- Mn6WO12 (space group R-3): r²SCAN+U volume 10.9 Å³/atom
- Cs2RbAlBr6 (space group I4/m): r²SCAN+rVV10 volume 36.3 Å³/atom
- trigonal cadmium(II) sulfate (CdSO4) (space group No. 152): r2SCAN meta-GGA volume 12.3 Å³/atom [lab value: CdSO4 (Pmn21): volume 12.12 Å³/atom (diffraction)]
- orthorhombic GaTeI (space group No. 58): r2SCAN meta-GGA volume 37.8 Å³/atom
- trigonal LiVSe2 (space group No. 164): r2SCAN meta-GGA volume 18.6 Å³/atom
- hexagonal CrIr2Zn (space group No. 194), spin-unpolarized: r2SCAN meta-GGA volume 13.4 Å³/atom
- orthorhombic LaCo2Ni3 (space group No. 65): r2SCAN meta-GGA volume 14.4 Å³/atom
- tetragonal GdRh4B4 (space group No. 137): r2SCAN meta-GGA volume 11.7 Å³/atom
- tetragonal Pa3Ge7Si2 (space group No. 123): r2SCAN meta-GGA volume 18.8 Å³/atom
- hexagonal Th2ZrS6 (space group No. 189): r2SCAN meta-GGA volume 20.8 Å³/atom
- Cs2LuRe(CN)6 (space group Fm-3m): r2SCAN meta-GGA volume 20.5 Å³/atom
- hexagonal Ca5Ir3O12 (space group No. 189): r²SCAN+rVV10 volume 12.1 Å³/atom
- tetragonal Lu2Pd2In (space group No. 127): r2SCAN meta-GGA volume 20.8 Å³/atom
- orthorhombic dibarium silicate (Ba2SiO4) (space group No. 44): HSE06 hybrid DFT volume 19.6 Å³/atom [lab value: Ba2SiO4 (Pnma): volume 15.84 Å³/atom (diffraction)]
- hexagonal FeVN2 (space group No. 194): r2SCAN meta-GGA volume 8.9 Å³/atom
- triclinic CrTi3O6 (space group No. 1): r²SCAN+U volume 10.5 Å³/atom